DFT results

Formula; Symmetry; Case; Functional; Remark; Result; observed
monoclinic CsRbGa2S4; C2, no. 5; -; PET-OMAD-S (machine-learned potential); -; volume 29.2 A^3/atom; -
Sc2NiAl; Pmm2; -; HSE06 hybrid DFT; -; "density of states within about 0.2 eV of the Fermi energy 0.324 states/eV per atom; mean Fermi speed 5.112 10⁵ m/s; isotropic shear modulus μ (Hill approximation) 46.78 GPa; E_VRH 117.5 GPa; ν_H 0.256; polycrystalline longitudinal sound velocity 5.917 km/s"; -
monoclinic LaYO3; P21/m, no. 11; -; HSE06+BSE; doubtful; "binding energy of the lowest Q = 0 exciton 0.651 eV; index of refraction at 589 nm (excitons included) 2.085"; -
hexagonal CdZnSSe; P-6m2, no. 187; -; PBEsol+U; -; calculated energy band gap 0.20 eV; Cd0.5Zn0.5S0.5Se0.5 (wurtzite, P63mc): band gap 2.45 eV (film, 300 K, optical transmission)
1T-PdSe2; -; +1% uniaxial strain along [0001]; OFR2; -; "density of states within about 0.2 eV of the Fermi energy 0.403 states/eV per atom; mean Fermi speed 5.207 10⁵ m/s; energy relative to the unstrained structure 0.172 meV per atom; uniaxial stress (tension positive) 0.459 GPa"; -
tetragonal Mg2TiCd; P4/mmm, no. 123; -; rSCAN; not the ground state; volume 20.0 A^3/atom; -
orthorhombic CrGa; Cmcm, no. 63; -; mBEEF; -; "density of states within about 0.2 eV of the Fermi energy 0.826 states/eV per atom; mean Fermi speed 2.427 10⁵ m/s; near-E_F spin polarization 43.83 %; largest on-site spin moment 1.116 μ_B"; -
orthorhombic TaTi3Mo4; Pmmm, no. 47; -; r2SCAN meta-GGA; doubtful; "λ_e-ph 1.901; electron mean free path at 300 K 1.527 nm"; -
orthorhombic Cs2PtCl2Br2; Pmm2, no. 25; -; TM; -; volume 37.9 A^3/atom; -
InAlO2; P63/mmc; -; DFT (PBEsol); without LO-TO splitting; highest phonon wavenumber at q = 0 (without LO–TO splitting) 768 1/cm; -
orthorhombic CrNi2; Immm, no. 71; on the lattice of MoNi2; OFR2; -; "density of states within about 0.2 eV of the Fermi energy 1.068 states/eV per atom; mean Fermi speed 2.501 10⁵ m/s"; -
MnFeB2; Amm2; +3% biaxial strain in the (001) plane; r2SCAN meta-GGA; without LO-TO splitting; highest phonon wavenumber at q = 0 (without LO–TO splitting) 727 1/cm; -
trigonal LaHfSbO6; P312, no. 149; -; r2SCAN meta-GGA; -; volume 14.4 A^3/atom; -
orthorhombic TiSi3C4; Amm2, no. 38; -2% biaxial strain in the (001) plane; DFT (PBEsol); -; volume 10.7 A^3/atom; -
hexagonal SnZnS2; P63mc, no. 186; -; r2SCAN+rVV10; without LO-TO splitting; highest phonon wavenumber at q = 0 (without LO–TO splitting) 346 1/cm; -
monoclinic VTiSiGe3; C2, no. 5; -; DFT (PBEsol); -; "density of states within about 0.2 eV of the Fermi energy 0.400 states/eV per atom; isotropic shear modulus μ (Hill approximation) 105.7 GPa; E_VRH 254.7 GPa; direction-averaged Drude plasma frequency 3.718 eV; bulk resistivity × MFP, directional mean 19.17 10⁻¹⁶ Ω m²; ν_H 0.205"; -